Computed values

A15 Nb$_3$Au / HISS / volume 17.6 Å³/atom; vs measured: volume = 17.73 Å³/atom (diffraction)
AgCu$_5$ [P4/mmm, #123], under uniaxial strain of +0.75% in the [110] direction / r2SCAN / volume 12.5 Å³/atom
In$_4$LaY [F-43m, #216] / HSE03 / volume 26.4 Å³/atom
3R-molybdenum ditelluride / rVV10 / volume 26.6 Å³/atom; vs measured: MoTe2 (P63/mmc): volume = 24.96 Å³/atom (diffraction)